{"formula": "Ti-Ni-Pd-Al compound Ti5Ni3Pd3Al", "sg": "Imm2", "xc": "PBEsol", "mean density of states in a window of roughly ±0.4 eV centred on E_F [states/eV per atom]": 1.091}
{"formula": "Ni-Cu-Sn compound Ni4Cu5Sn3", "sg": "P3m1", "case": "+1% (11-20) biaxial strain", "xc": "r²SCAN", "mean density of states in a window of roughly ±0.4 eV centred on E_F [states/eV per atom]": 0.455, "strain energy [meV/atom]": 1.877, "average in-plane stress (σ_xx + σ_yy)/2 (tensile > 0) [GPa]": 2.238}
{"formula": "scandium niobium oxide ScNb2O6", "sg": "P21", "xc": "HSE06", "mean density of states in a window of roughly ±0.4 eV centred on E_F [states/eV per atom]": 0.216}
{"formula": "Pt-Rh-Al compound Pt3Rh2Al", "sg": "Cmmm", "xc": "r²SCAN", "mean density of states in a window of roughly ±0.4 eV centred on E_F [states/eV per atom]": 1.077, "isotropic shear modulus μ (Hill approximation) [GPa]": 95.20, "Hill Young's modulus E_H [GPa]": 253.5, "Poisson's ratio (Voigt–Reuss–Hill average)": 0.331, "aggregate compressional wave velocity V_P [km s⁻¹]": 4.906, "aggregate shear-wave velocity V_S [km s⁻¹]": 2.464}
{"formula": "V-Au compound VAu4", "sg": "C2/m", "measured": "VAu4 (I4/m): ordered moment = 1 μB (for V, pulsed-field magnetization)", "xc": "optB86b-vdW", "mean density of states in a window of roughly ±0.4 eV centred on E_F [states/eV per atom]": 0.753, "highest spin moment of any atom [μB]": 1.947}
{"formula": "hafnium zirconium chromium nitride Hf2Zr2CrN5", "sg": "Immm", "case": "ferromagnetic", "xc": "PBEsol", "mean density of states in a window of roughly ±0.4 eV centred on E_F [states/eV per atom]": 0.342, "spin polarization around the Fermi energy [%]": 2.21, "highest spin moment of any atom [μB]": 2.443, "isotropic shear modulus μ (Hill approximation) [GPa]": 156.9, "Hill Young's modulus E_H [GPa]": 392.7, "Poisson's ratio (Voigt–Reuss–Hill average)": 0.252}
{"formula": "strontium magnesium iridium silicide SrMg2Ir4Si4", "sg": "I-42m", "case": "under uniaxial strain of -3% in the [100] direction", "xc": "mTASK", "mean density of states in a window of roughly ±0.4 eV centred on E_F [states/eV per atom]": 0.340}
{"formula": "GeSn3S6Te2", "sg": "P3m1", "case": "under +1.12% shear between [11-20] and [1-100]", "xc": "vdW-DF-cx", "remark": "doubtful: the average over energy may be far from the value at the Fermi level itself, and can even change the other way", "mean density of states in a window of roughly ±0.4 eV centred on E_F [states/eV per atom]": 0.267}
{"formula": "Sc8AlInBi2N4", "sg": "Imm2", "xc": "SOGGA", "mean density of states in a window of roughly ±0.4 eV centred on E_F [states/eV per atom]": 0.491}
{"formula": "iron cyanamide", "sg": "Cmcm", "xc": "PBEsol+SOC", "mean density of states in a window of roughly ±0.4 eV centred on E_F [states/eV per atom]": 0.618, "highest spin moment of any atom [μB]": 3.148, "largest magnitude of the atomic orbital moment μ_L [μB]": 0.066}
{"formula": "copper tungsten sulfide CuWS4", "sg": "P2/c", "case": "at 4 gigapascals", "xc": "r²SCAN+SOC", "mean density of states in a window of roughly ±0.4 eV centred on E_F [states/eV per atom]": 0.463}
{"formula": "molybdenum germanide Mo5Ge3", "sg": "I4/mcm", "case": "under uniaxial strain of -0.75% in the [001] direction", "xc": "PBEsol", "mean density of states in a window of roughly ±0.4 eV centred on E_F [states/eV per atom]": 0.663, "strain energy [meV/atom]": 0.794, "σ_uniaxial (tensile > 0) [GPa]": -2.360}
{"formula": "NbW3S4Se4", "sg": "Imm2", "xc": "r²SCAN+D3(BJ)", "mean density of states in a window of roughly ±0.4 eV centred on E_F [states/eV per atom]": 0.288}
{"formula": "tungsten molybdenum rhenium selenide W2MoReSe8", "sg": "Imm2", "case": "+2% (010) biaxial strain", "xc": "GFN1-xTB (tight binding)", "remark": "doubtful: it relaxed to a cell whose proportions differ from the given one's by over 8%", "mean density of states in a window of roughly ±0.4 eV centred on E_F [states/eV per atom]": 0.246, "strain energy [meV/atom]": 6.436, "average in-plane stress (σ_xx + σ_yy)/2 (tensile > 0) [GPa]": 2.846}
{"formula": "Ir-Fe compound Ir3Fe", "sg": "Cmcm", "case": "+1% (001) biaxial strain", "xc": "PBEsol", "mean density of states in a window of roughly ±0.4 eV centred on E_F [states/eV per atom]": 1.072, "highest spin moment of any atom [μB]": 2.372, "strain energy [meV/atom]": 4.501, "average in-plane stress (σ_xx + σ_yy)/2 (tensile > 0) [GPa]": 5.525}
{"formula": "Ti-Nb-W-Cu compound Ti4NbW3Cu4", "sg": "P-1", "xc": "PBEsol", "mean density of states in a window of roughly ±0.4 eV centred on E_F [states/eV per atom]": 0.665}
{"formula": "Y-Zr-Ti-Ni compound YZrTiNi9", "sg": "R3m", "case": "-1% (0001) biaxial strain", "xc": "HISS", "mean density of states in a window of roughly ±0.4 eV centred on E_F [states/eV per atom]": 0.565}
{"formula": "Mo2Se3Te", "sg": "P-1", "case": "ordering with P-1 symmetry, 46% of pairs unlike", "xc": "rVV10", "mean density of states in a window of roughly ±0.4 eV centred on E_F [states/eV per atom]": 0.339, "isotropic shear modulus μ (Hill approximation) [GPa]": 20.43, "Hill Young's modulus E_H [GPa]": 53.42, "highest phonon frequency at q = 0 for the cell used in the calculation [cm^-1]": 297.0, "E − E(Pm ordering) [meV/atom]": 33.49, "Poisson's ratio (Voigt–Reuss–Hill average)": 0.307}
{"formula": "Ga2B4N3P3", "sg": "P3m1", "xc": "HSE06", "mean density of states in a window of roughly ±0.4 eV centred on E_F [states/eV per atom]": 0.089}
{"formula": "lanthanum yttrium silver oxide LaY3Ag4O4", "sg": "I4mm", "case": "+1% (100) biaxial strain", "xc": "r²SCAN", "mean density of states in a window of roughly ±0.4 eV centred on E_F [states/eV per atom]": 0.210, "strain energy [meV/atom]": 1.700, "average in-plane stress (σ_xx + σ_yy)/2 (tensile > 0) [GPa]": 1.541}
{"formula": "Fe-Mn-Pt-Ni compound Fe3Mn2Pt4Ni3", "sg": "P2/m", "xc": "EV93", "remark": "not the ground state", "mean density of states in a window of roughly ±0.4 eV centred on E_F [states/eV per atom]": 0.860, "spin polarization around the Fermi energy [%]": -25.10, "highest spin moment of any atom [μB]": 3.317}
{"formula": "WCoPt2", "sg": "I4/mmm", "case": "no spin", "xc": "r²SCAN", "mean density of states in a window of roughly ±0.4 eV centred on E_F [states/eV per atom]": 1.086}
{"formula": "Mn-Ga compound Mn2Ga3", "sg": "P-3m1", "case": "spin-restricted", "xc": "LDA", "mean density of states in a window of roughly ±0.4 eV centred on E_F [states/eV per atom]": 1.258}
{"formula": "Ti-Mo-Sn compound Ti2MoSn", "sg": "P42/mmc", "xc": "r²SCAN+rVV10", "mean density of states in a window of roughly ±0.4 eV centred on E_F [states/eV per atom]": 1.208}